* A7 Sb: vdW-DF-cx cell volume per atom 30.7 Å^3/atom [measured: volume 30.20 Å³/atom (diffraction)]
* ordered In₀.₃₇₅Ga₀.₆₂₅Sb in P3m1: PET-OMat-S (machine-learned potential) cell volume per atom 32.5 Å^3/atom
* BaZnIn2Ge in Imm2: GGA-PBEsol cell volume per atom 25.3 Å^3/atom
* ordered Mg₀.₂₅Zn₁.₇₅Ge in P4̄3m: WC cell volume per atom 18.0 Å^3/atom